DFT results

- tetragonal Cs$_2$AsF$_5$ in I4mm: DFT (LDA) wavenumber of the lowest-lying optical phonon at the Brillouin zone centre (negative if imaginary) 49.72 cm-1, ⟨ε$_∞$⟩ 2.406, mean long-wavelength refractive index 1.551, birefringence (n$_e$ − n$_o$) -0.032
- hexagonal VSe in P-6m2: LAK atomic volume 15.9 Å³/atom; vs lab value: VSe (P63/mmc): volume 16.59 Å³/atom (diffraction)
- hexagonal ScGaInP$_3$ in P6$_3$mc: DFT-PBEsol (remark: doubtful) total (electronic + ionic) dielectric constant 14.0
- trigonal LuY$_2$LaO$_6$ in P3m1, -1.5% biaxial strain in the (0001) plane, other dimensions held: DSH+SOC calculated min. direct gap 6.974 eV
- monoclinic AlScO$_3$ in P2$_1$/m, +1.5% biaxial strain in the (100) plane: rigid-ion Morse (force field) atomic volume 11.8 Å³/atom; vs lab value: unstrained AlScO3 (Pnma): volume 9.30 Å³/atom (293 K, diffraction)
- tetragonal GaCd$_2$CuSe$_4$ in I-4, -3.6% biaxial strain in the (110) plane, other dimensions held: DFT-HSE06 mean nearest-neighbour (NN) spacing 2.432 angstrom, minimum first-shell distance around Ga 2.378 angstrom, distance from gallium to the furthest atom in its first coordination sphere 2.388 angstrom
- orthorhombic Cu$_2$LiKBr$_4$ in I222: DFT (LDA) (remark: doubtful: it includes the strain energy of another functional's geometry) E$_{form}$ -1.12 eV/atom
- tetragonal Ga$_2$SbS$_4$ in I4/m, +2.4% biaxial strain in the (001) plane: DFT-HSE06 wavenumber of the lowest-lying optical phonon at the Brillouin zone centre (negative if imaginary) -56.43 cm-1